First-principles data

Experimentally, undoped MoCaO4 (I41/a) has a band gap of 4.76 eV (single crystal, optical absorption edge). Calculations on titanium replacing calcium (TiCa) in scheelite-type MoCaO4 (sublattice concentration 1/4) with HSE06 hybrid DFT yield a calculated max. energy gap near E_F of 2.077 eV, a calculated energy of the lowest unoccupied state relative to the highest occupied state of 0.000 eV, a total spin moment per cell of 2 μ_B and a maximum site-projected spin moment of 1.138 μ_B.
With vdW-DF2, we obtain for sulfur replacing oxygen (SO) (site 1 of 3) in monoclinic ScLaGeO5 (C2/c) (x_S = 5%) a calculated max. energy gap near E_F of 2.437 eV and a calculated energy of the lowest unoccupied state relative to the highest occupied state of 2.437 eV.